Computed values

DFT (PBEsol) run on phenacite-type germanium nitride finished: density = 5.248 g/cm³, mean distance to the nearest neighbour = 1.837 Å, lattice constant a = 8.056 Å, lattice constant c = 3.084 Å, mean distance from the Ge site to its 4 nearest neighbours = 1.841 Å [measured: a = 8.032, c = 3.078 Å (β); Ge3N4 (rhombohedral, R-3): density 5.25 g/cm³ (pycnometry)]
DFT (PBE) run on CoNi4B2Si in I4/mcm, no. 140 finished: net magnetic moment = 0.00 μB per atom
HSE06 hybrid DFT run on PbAl2GeO6 in P-3m1, no. 164 finished: calculated band gap = 0.00 eV
r2SCAN meta-GGA run on BaV4O8 in C2/m, no. 12 finished: net magnetic moment = 0.14 μB per atom
PBEsol+D3(BJ) run on In2SeS in R3m, no. 160 (remark: without LO-TO splitting) finished: highest zone-center phonon frequency = 271 cm⁻¹
DFT (PBE) run on Nd2FeO4 in I4/mmm, no. 139 finished: net magnetic moment = 1.36 μB per atom
DFT (PBE) run on zincblende cadmium telluride in F-43m, no. 216 (remark: without LO-TO splitting) finished: highest zone-center phonon frequency = 131 cm⁻¹ [measured: highest zone-centre phonon 141 cm⁻¹ (Raman scattering)]
Buckingham (force field) run on TiO2 (titanium dioxide) in P3_221, no. 154, +1.2% biaxial strain in the (11-20) plane finished: energy relative to the unstrained cell = 1.169 meV/atom, mean in-plane stress, positive in tension = 0.745 GPa
DFT-LDA run on Ca3ZnO4 in Pm-3m, no. 221 (remark: doubtful: it includes the strain energy of another functional's geometry) finished: formation energy = -2.97 eV per atom
DFT (PBE) run on Fe4CdB4Pb in Cmmm, at 8 GPa finished: net magnetic moment = 0.42 μB per atom
PBE0 run on In3GaP4 in Amm2, no. 38, at 6 GPa finished: calculated smallest direct gap = 2.398 eV [measured: In0.75Ga0.25P (P63mc): band gap 1.6 eV (nanostructure, 10 K, photoluminescence assigned to band-to-band emission)]
DFT (PBEsol) run on Ta2O5 (tantalum pentoxide) in Pbam, no. 55, -3% biaxial strain in the (001) plane, other dimensions held finished: energy relative to the unstrained cell = 8.934 meV/atom, mean in-plane stress, positive in tension = -2.619 GPa
DFT (PBEsol) run on PdAu in R-3m, +1% biaxial strain in the (0001) plane finished: volume = 16.1 Å³ per atom
DFT-LDA run on TaMoSe4, sheet, +2% uniaxial strain in its plane, at right angles to a shortest lattice vector finished: density of states within about 0.2 eV of the Fermi level = 0.611 states/eV per atom, energy relative to the unstrained cell = 3.540 meV/atom, uniaxial stress, positive in tension = 1.905 N/m
DFT (PBEsol) run on InGa2N2Sb in Imm2, no. 44 finished: lowest optical phonon at the zone centre (negative if imaginary) = 68.14 cm⁻¹
r2SCAN meta-GGA run on Sc4Al3N7 in R-3m, no. 166, +1% biaxial strain in the (0001) plane finished: volume = 10.3 Å³ per atom